Simulation summary

[DFT-r2SCAN] GeSc2S4 (space group I-4m2), (100) surface, 7.8 Å film: ionization potential = 4.72 eV
[DFT (LDA)] Mo4GaS8 (space group F-43m) (remark: doubtful): density of states N(E) averaged over approximately E_F ± 0.4 eV = 0.372 states/eV per atom
[PET-OMAD-S (machine-learned potential)] GeSc2SeS3 (space group Imm2): V/N = 20.6 Å3/atom
[DFT (LDA)] Si2P2O (space group Cmc21), (010) surface, 9.5 Å film: electron affinity (EA) = 4.19 eV
[CHGNet 0.3.0 (machine-learned potential)] ordered Al0.75Ga0.25N (space group P-43m): V/N = 10.9 Å3/atom
[PBE+D3(BJ)] ordered GaSe0.25S0.75 (space group P3m1), Br_S center (site 2 of 3), substitution level 1/12: calculated largest energy gap near the Fermi level = 0.858 eV, calculated energy gap between occupied and unoccupied states = 0.000 eV
[DFT-r2SCAN] rock-salt LiCl (space group Fm-3m), (110) surface, 9.0 Å film: ionization potential = 6.93 eV
[DFT-PBE] ordered PtSi0.25Ge0.75 (space group Pm): V/N = 16.5 Å3/atom
[DFT (LDA)] BP (space group P63/mmc), sheet, 1 layer: ionization potential = 5.27 eV
[DFT-PBEsol] AuCu5 (space group P2/m), (001) surface, 12.8 Å film: density of states N(E) averaged over approximately E_F ± 0.2 eV = 0.282 states/eV per atom
[DFT-HSE06] In3GaN4 (space group R3m), (11-20) surface, 5.2 Å film: electron affinity (EA) = 4.27 eV
[MACE-MPA-0 (machine-learned potential)] Ga6Te3SeS2, sheet: E_f = -0.48 eV atom⁻¹
[PW91] Hg3Cd3Se2Te4 (space group P3m1), V_Hg^{0} center (site 2 of 3), relative to the pure elements, supercell of 36 atoms (remark: doubtful: it includes the strain energy of another functional's geometry): formation enthalpy = 2.40 eV
[MACE-MPA-0 (machine-learned potential)] ordered Na0.5Li0.5Ta0.75Nb0.25O3 (space group R3): Voigt–Reuss–Hill shear modulus = 63.09 GPa, isotropic Young's modulus in the Voigt–Reuss–Hill (VRH) scheme = 155.6 GPa, elastic modulus C11 = 185.8 GPa, elastic modulus C12 = 41.42 GPa, elastic modulus C13 = 56.44 GPa, elastic modulus C33 = 196.3 GPa
[DFT-PBEsol] ordered GaSbSe0.5S0.5Te2 (space group Imm2): density of states N(E) averaged over approximately E_F ± 0.4 eV = 0.372 states/eV per atom
[EAM (force field)] Fe4Ni intermetallic (space group C2/m), (100) face, 17.2 Å thick film: E_surf = 1.93 J m-2
[r2SCAN+rVV10] MgZn5S3Te3 (space group Pm): calculated largest energy gap near the Fermi level = 1.234 eV, calculated energy gap between occupied and unoccupied states = 1.234 eV
[DFT (LDA)] ZrTiCN (space group R3m): density of states N(E) averaged over approximately E_F ± 0.4 eV = 0.284 states/eV per atom
[DFT-PBE] MgZnO2 (space group P-6m2), (11-20) surface, 7.0 Å film: ionization potential = 4.89 eV
[PBE+D3(BJ)] WNbS3Se (space group P3m1), Br_S center (site 2 of 3), substitution level 1/12: ΔE_sub = 0.74 eV
[DFT-HSE06] graphite (C) (space group P63/mmc), 2D sheet, 3-layer stack: workfunction = 4.35 eV; vs measured: C (graphene, P63/mmc): work function 4.6 eV (monolayer)
[DFT-PBEsol] barium strontium oxide Ba5SrO6 (space group C2/m), V_Ba^{0} center (site 1 of 3), relative to the pure elements, supercell of 24 atoms: formation enthalpy = 6.64 eV
[HSE06@PBE] Nb2O5 (space group Pmmn), (010) surface, 6.4 Å film: calculated band gap E_g = 3.84 eV; vs measured: bulk Nb2O5 (phase not stated): band gap 3.48 eV
[PBE+D3(BJ)] ordered Bi2Se0.5Te2.5 (space group P2/m), 2D sheet, 1L nanosheet: ionization potential = 5.34 eV